Computed values

compound & space group & case & observed & functional & remark & bulk modulus B [GPa] \\
\hline
monoclinic SiGeP₂O & P2₁ & - & - & SevenNet-l3i5 (machine-learned potential) & - & 24 \\
orthorhombic BaSrZr₂O₆ & Amm2 & - & - & rigid-ion Morse (force field) & doubtful & 181 \\
rhombohedral Na₄ZnPAs & R3m & - & - & MACE-MPA-0 (machine-learned potential) & - & 28 \\
monoclinic Nb₂WMo & P2/m & - & - & PET-OMat-S (machine-learned potential) & - & 222 \\
zinc-blende SnGe & - & - & - & PBEsol & - & 53 \\
simple cubic Bi & Pm-3m & - & Bi (I, R-3m): bulk modulus 31.5 GPa & PBE & - & 47 \\
CoPtPdNi & Pmmm & - & - & PET-OMat-S (machine-learned potential) & - & 176 \\
hexagonal GdGaGe & P6̄m2 & - & - & MACE-MPA-0 (machine-learned potential) & - & 76 \\
zinc-blende scandium mononitride & - & - & ScN (Fm-3m): bulk modulus 221 GPa (powder, synchrotron XRD in a diamond anvil cell to 53.9 GPa) & WC & - & 149 \\
orthorhombic TaNbSb₂ & Imm2 & - & - & PET-MAD-S 1.6 (machine-learned potential) & - & 119 \\
trigonal PbGe₁₁ & P3m1 & - & - & r2SCAN & - & 64 \\
tetragonal Ni₁₂LiAl₃ & P4/mmm & - & - & PET-OMat-S (machine-learned potential) & - & 171 \\
hcp technetium & - & - & bulk modulus 288 GPa (X-ray diffraction in a diamond anvil cell to 67 GPa) & SevenNet-l3i5 (machine-learned potential) & - & 292 \\
orthorhombic TaW₃ & Cmmm & - & - & EAM (force field) & - & 277 \\
AgLiTa2O6 & R3 & - & - & SevenNet-l3i5 (machine-learned potential) & - & 106 \\
ScCu2InO4 & P2/m & - & - & MACE-MPA-0 (machine-learned potential) & - & 120 \\
orthorhombic InGaPSb & Pmm2 & - & - & PBEsol & - & 58 \\
rhombohedral Al₂PAs & R3m & - & - & GFN1-xTB (tight binding) & - & 69 \\
hexagonal Ti₂NCl & P6̄m2 & - & - & PET-OMAD-S (machine-learned potential) & - & 141 \\
tetragonal PbGeO₂ & P4/nmm & - & - & rVV10 & - & 39 \\
hcp Zn & P63/mmc & - & bulk modulus 72 GPa (hcp) & r2SCAN & - & 89 \\
cubic ZrIr₄Hg & F4̄3m & - & - & PET-OMat-S (machine-learned potential) & - & 223 \\
monoclinic La₂LuAlO₆ & C2/m & - & - & MACE-MPA-0+D3(BJ) (machine-learned potential) & - & 174 \\
TiTaN2 & P-6m2 & - & - & MACE-MPA-0 (machine-learned potential) & - & 287 \\
orthorhombic TiIrO₄ & Cmmm & - & - & MACE-MPA-0 (machine-learned potential) & - & 207 \\
rhombohedral PbFe₂TiO₆ & R3 & - & - & MACE-MPA-0 (machine-learned potential) & - & 155 \\
trigonal Zr₂HfN₃ & P3̄m1 & - & - & MACE-MPA-0 (machine-learned potential) & - & 259 \\
C15 MgZn₂ & - & - & MgZn2 (P63/mmc): bulk modulus 60.2 GPa (single crystal, Hill average of measured single-crystal elastic constants) & RPBE & - & 65 \\
B2 LaMg & Pm-3m & - & - & PET-OMat-S (machine-learned potential) & - & 32 \\
cubic Li₃In & Fm3̄m & lattice fixed to that of Li₃Hg & - & revPBE & - & 39 \\
hexagonal MgY₂S₄ & P6̄m2 & - & - & PBE & - & 53 \\
B2 AlRh & Pm-3m & on the lattice of FeRh & - & PBE & - & 190 \\